Computed values

According to PET-OMat-S (machine-learned potential), rhombohedral C1 Hf2 S1 [R3m] (remark: without LO-TO splitting) has a highest zone-center phonon frequency of 599 cm⁻¹. According to MACE-MPA-0 (machine-learned potential), KLiCdO2 [P3m1] has an elastic constant C44 of 25.09 GPa, a Poisson's ratio (Hill average) of 0.279, a longitudinal speed of sound in a polycrystal of 4.564 km/s, a transverse speed of sound in a polycrystal of 2.525 km/s and an elastic Debye temperature of 337.9 K. According to WC, orthorhombic P3 Sn1 [Pmm2] (on the lattice of SnAs3) (remark: doubtful) has a mean Fermi velocity of 5.500 10⁵ m/s. According to r²SCAN+D3(BJ), trigonal F1 K2 O2 Rh1 [P-3m1] has a lowest optical phonon at the zone centre (negative if imaginary) of 106.7 cm⁻¹, a mean electronic relative permittivity of 4.490, a long-wavelength refractive index (mean over directions) of 2.119 and a birefringence (extraordinary less ordinary index) of -0.613. According to HSE06, tetragonal Au1 Ga1 S2 [P42/m] (on the lattice of AuAlS2) has a computed smallest direct gap of 4.157 eV. At the PET-MAD-S 1.6 (machine-learned potential) level, BaSrBiF [P4/nmm] shows a volume of 32.8 Å³ per atom. At the MACE-MPA-0 (machine-learned potential) level, monoclinic K1 La1 O6 Sn2 [C2/m] shows a bulk modulus of 81 GPa. At the PBEsol level, orthorhombic Ir2 Pd1 Zn3 [Cmmm] shows a bulk modulus of 214 GPa. According to r²SCAN+D3(BJ), CO2 [C2] (-3% biaxial strain in the (001) plane) has a mean electronic relative permittivity of 2.711 and a long-wavelength refractive index (mean over directions) of 1.647. When unstrained CO2 (solid, Pa-3) is measured, the refractive index is 1.41 (at 589 nm). At the PBEsol level, Ta9Sn2Pb [C2/m] (-3.6% biaxial strain in the (100) plane) (remark: doubtful: the result may have an error that comes from the set-up or the analysis) shows a strain normal to the (100) plane of 7.359 %. According to OFR2, RuP4 [C2221] has a computed smallest direct gap of 1.379 eV. Experiment gives RuP4 (r, CdP4 type, P21/c) a band gap of 0.38 eV (powder, 300 to 500 K, thermal gap, twice the resistivity activation energy, resistivity vs temperature). According to vdW-DF-cx, W2C3 [P63/mmc] (on the lattice of W2N3) has a computed band gap of 0.00 eV. At the r2SCAN level, tetragonal Al5 Rh4 Ru1 [P4/mmm] shows a density of states within about 0.2 eV of the Fermi level of 0.221 states/eV per atom. According to rev-vdW-DF2, rhombohedral Cl1 H1 Lu1 [R-3m] has a density of states within about 0.2 eV of the Fermi level of 0.147 states/eV per atom. According to PBEsol, MnV2S4 [P-1] (remark: not the ground state; doubtful) has a density of 4.702 g/cm³, a mean distance to the nearest neighbour of 2.314 Å, a lattice constant a of 3.179 Å, a lattice constant b of 5.768 Å and a lattice constant c of 6.281 Å. At the HSE06 level, triclinic Ag4 O3 S3 [P1] (+1% biaxial strain in the (100) plane) shows a computed smallest direct gap of 0.914 eV. At the MACE-MPA-0 (machine-learned potential) level, monoclinic Ca1 O5 Ti2 [C2] shows a volume of 12.3 Å³ per atom. According to PBEsol, triclinic ordered In0.5Al0.25Ga0.25S [P1] (on the lattice of In2AlGaSe4) has a static dielectric constant of 22.6. At the r²SCAN+rVV10 level, Au3Pd [Fmmm] shows a volume of 16.5 Å³ per atom. According to r2SCAN, In3ScO6 [R-3] has a formation energy of -2.30 eV per atom. According to r2SCAN, BaGa2Se2Te2 [Cccm] has a mean electron effective mass of 0.35 electron masses. At the vdW-DF-cx level, orthorhombic O3 Si1 Zn1 [Amm2] shows a formation energy of -2.27 eV per atom. Experimentally, O3 Si1 Zn1 (phase not stated) has a formation enthalpy of -1260 kJ/mol (298 K). At the LDA level, cubic Au1 Ba2 O6 Y1 [Fm-3m] (remark: doubtful) shows a hole mass (harmonic mean over directions) of 2.487 m_e. At the optB86b-vdW level, orthorhombic Cu1 Ti1 [Pmma] (remark: doubtful: it includes the strain energy of another functional's geometry) shows a formation energy of -0.07 eV per atom. In experiments on Cu1 Ti1 (P4/nmm), the formation enthalpy is -0.0995 eV/atom (powder, high-temperature calorimetry).